Benchmark for C6H16Cl6HfN2S2 (P21/c)

### Volume
| source | value | notes |
|---|---|---|
| r2SCAN+rVV10 | 13.05 Å³/atom | calculated |
| measured | 14.17 Å³/atom | 295 K, diffraction |